Ca2Ga2O5 (space group Ima2), -2% biaxial strain in the (001) plane by DFT (PBEsol) -> mean electron mass 0.33 m_e
trigonal SnHg2STe2 (space group P-3m1) by DFT-LDA -> density of states within about 0.2 eV of the Fermi level 0.299 states/eV per atom
Fe2Mn3Pt (space group P-3m1), -1.2% biaxial strain in the (0001) plane by DFT (PBEsol) -> volume 11.9 Å³/atom
orthorhombic ordered Rb0.8Na0.2I (space group Immm) by DFT (PBEsol) -> volume 45.4 Å³/atom
K2AlF6 (space group P-3m1), at 5 GPa by SevenNet-0 (machine-learned potential) -> volume 13.1 Å³/atom
rhombohedral HfNb3Mo3Al (space group R3) by HSE06 hybrid DFT (remark: doubtful: the average over energy may be far from the value at the Fermi level itself, and can even change the other way) -> density of states within about 0.2 eV of the Fermi level 0.287 states/eV per atom
Ca4Zn2N2BiSb (space group P4/mmm), +1.5% shear strain between [001] and [110] by r2SCAN meta-GGA -> computed band gap 0.00 eV
tetragonal Pb4Hf3O10 (space group I4/mmm), in the unit cell of Ba4Hf3O10 by LAK -> mean electron mass 0.44 m_e
cubic BeZrIrAl (space group F-43m) by WC -> shear modulus (Hill average) 55.34 GPa, Young's modulus (Hill average) 150.1 GPa, elastic constant C11 211.4 GPa, elastic constant C12 155.4 GPa, elastic constant C44 87.17 GPa
AgAlTe2 (space group Pna21) by DFT (PBEsol) -> computed smallest direct gap 1.213 eV; vs expt.: AgAlTe2 (I-42d): band gap = 2.35 eV
tetragonal Ba2FeTaO6 (space group P4/mmm), under biaxial strain of +0.8% in the (001) plane by HSE06 hybrid DFT (remark: not the ground state) -> largest spin moment on one atom 4.240 μB
NaScO2 (space group R-3m) by HSE06 hybrid DFT -> density 2.948 g/cm³, mean distance to the nearest neighbour 2.105 Å, lattice constant a 3.214 Å, lattice constant c 18.88 Å, mean distance from the Na site to its 2 nearest neighbours 2.095 Å; vs expt.: a = 3.166, c = 16.27 Å (diffraction)
MgCdTe2 (space group P-4m2) by DFT (PBEsol) -> volume 33.6 Å³/atom
cubic BaSrCaRuO6 (space group F-43m) by PBEsol+DMFT (remark: not the ground state) -> largest lasting moment of a d shell in the paramagnet 1.372 μB, largest instantaneous moment of a d shell 2.072 μB, mass enhancement of the quasiparticles 2.207
β-cristobalite SiO2 (space group I-42d) by HSE06 hybrid DFT -> computed smallest direct gap 7.593 eV, hole mass (harmonic mean over directions) 2.511 m_e; vs expt.: SiO2 (P42/mnm): optical gap = 8.75 eV (single crystal, 290 K, optical absorption threshold)
orthorhombic Mg3YLu2Co2Au (space group Amm2), in the unit cell of Mg3YLu2Ir2Au by vdW-DF-C09 -> computed band gap 0.00 eV